DFT results

Within PET-MAD-S 1.6 (machine-learned potential), TiRh2In (P4/mmm) (remark: doubtful: it relaxed to a cell whose proportions differ from the given one's by over 8%; without LO-TO splitting) is found to have a maximum zone-center phonon frequency (no LO-TO splitting) of 269 cm^-1.
Within r2SCAN meta-GGA, In4As3Bi (Amm2) (remark: without LO-TO splitting) is found to have a maximum zone-center phonon frequency (no LO-TO splitting) of 209 cm^-1.
Within DFT (PBEsol), Zr2SiGeO8 (I-4m2) (-1% biaxial strain in the (110) plane) (remark: without LO-TO splitting) is found to have a maximum zone-center phonon frequency (no LO-TO splitting) of 971 cm^-1.
Within HSE06+D3, 2H-SnS2 (remark: without LO-TO splitting) is found to have a maximum zone-center phonon frequency (no LO-TO splitting) of 354 cm^-1. In experiments on it, the highest zone-centre phonon is 339 cm⁻¹ (single crystal, room-temperature far-infrared reflectivity).
Within DFT (PBEsol), HfPtSi (F-43m) (at 10 GPa) (remark: without LO-TO splitting) is found to have a maximum zone-center phonon frequency (no LO-TO splitting) of 291 cm^-1.
In2Ga2As3Sb (P3m1) (at 1 GPa) was studied in DFT (PBEsol) (remark: without LO-TO splitting), where its maximum zone-center phonon frequency (no LO-TO splitting) equals 249 cm^-1.
ZnAlBiTe (R3m) was studied in DFT (PBEsol) (remark: without LO-TO splitting), where its maximum zone-center phonon frequency (no LO-TO splitting) equals 301 cm^-1.
Within PET-MAD-S 1.6 (machine-learned potential), Mg2NiN2 (C2/m) (+1.5% biaxial strain in the (001) plane) (remark: without LO-TO splitting) is found to have a maximum zone-center phonon frequency (no LO-TO splitting) of 707 cm^-1.
Within PET-OMat-S (machine-learned potential), CaAgZnSi2 (I-4m2) (+3% biaxial strain in the (001) plane) (remark: without LO-TO splitting) is found to have a maximum zone-center phonon frequency (no LO-TO splitting) of 433 cm^-1.
Rb3ReO4 (I-42m) (on the lattice of Cs3ReO4) was studied in DFT-LDA (remark: without LO-TO splitting), where its maximum zone-center phonon frequency (no LO-TO splitting) equals 841 cm^-1.
Within r2SCAN+D4, CdGa2O4 (P-42m) (remark: without LO-TO splitting) is found to have a maximum zone-center phonon frequency (no LO-TO splitting) of 690 cm^-1.
SrCoO6Br (P312) was studied in DFT (PBEsol) (remark: without LO-TO splitting), where its maximum zone-center phonon frequency (no LO-TO splitting) equals 694 cm^-1.
Within r2SCAN meta-GGA, Au2HgCl2Br2 (C2) (on the lattice of Ag2HgCl2Br2) (remark: without LO-TO splitting) is found to have a maximum zone-center phonon frequency (no LO-TO splitting) of 300 cm^-1.
InGa2AlSb4 (P-42m) (+2% biaxial strain in the (001) plane) was studied in optB88-vdW (remark: without LO-TO splitting), where its maximum zone-center phonon frequency (no LO-TO splitting) equals 280 cm^-1.
AlPO4 (P2_1) (-1.2% biaxial strain in the (001) plane) was studied in HISS (remark: without LO-TO splitting), where its maximum zone-center phonon frequency (no LO-TO splitting) equals 1310 cm^-1.
Within PET-OMAD-S+D3(BJ) (machine-learned potential), WAlO4 (C2/m) (-2% biaxial strain in the (001) plane) (remark: without LO-TO splitting) is found to have a maximum zone-center phonon frequency (no LO-TO splitting) of 896 cm^-1.
Within DFT (PBEsol), VNi5 (Cmmm) (remark: without LO-TO splitting) is found to have a maximum zone-center phonon frequency (no LO-TO splitting) of 289 cm^-1.
Within DFT (PBEsol), RbN3 (I4/mcm) (on the lattice of KN3) (remark: without LO-TO splitting) is found to have a maximum zone-center phonon frequency (no LO-TO splitting) of 2117 cm^-1. In the lab, unstrained RbN3 (I4/mcm) shows a highest zone-centre phonon of 2008 cm⁻¹ (infrared).
Ti2Sn3S7Se3 (P3m1) (+1.5% uniaxial strain along [11-20], other dimensions held) was studied in rVV10 (remark: without LO-TO splitting), where its maximum zone-center phonon frequency (no LO-TO splitting) equals 336 cm^-1.
trigonal BaSi2 (P-3m1) (at 1 GPa) was studied in DFT (PBEsol) (remark: without LO-TO splitting), where its maximum zone-center phonon frequency (no LO-TO splitting) equals 427 cm^-1. Experiment gives BaSi2 (orthorhombic, Pnma) a highest zone-centre phonon of 486 cm⁻¹ (film, Raman microscopy).
Within DFT-LDA, fluorite CdF2 (Fm-3m) (remark: without LO-TO splitting) is found to have a maximum zone-center phonon frequency (no LO-TO splitting) of 322 cm^-1. Measurements on it find a highest zone-centre phonon of 315 cm⁻¹ (300 K, Raman scattering).
Ba2CdWO6 (I4/m) was studied in PET-OMAD-S (machine-learned potential) (remark: without LO-TO splitting), where its maximum zone-center phonon frequency (no LO-TO splitting) equals 809 cm^-1. In the lab, Ba2CdWO6 (Fm-3m) shows a highest zone-centre phonon of 845 cm⁻¹ (powder, Raman).
Within r2SCAN meta-GGA, HgTe (P4_2/mnm) (+1.5% biaxial strain in the (001) plane, other dimensions held) (remark: without LO-TO splitting) is found to have a maximum zone-center phonon frequency (no LO-TO splitting) of 129 cm^-1. Experimentally, HgTe (zinc blende, F-43m) has a highest zone-centre phonon of 116 cm⁻¹ (film, 1.5 K, resonant Raman scattering).
Within SOGGA, SnSbAsO6 (P312) (remark: without LO-TO splitting) is found to have a maximum zone-center phonon frequency (no LO-TO splitting) of 660 cm^-1.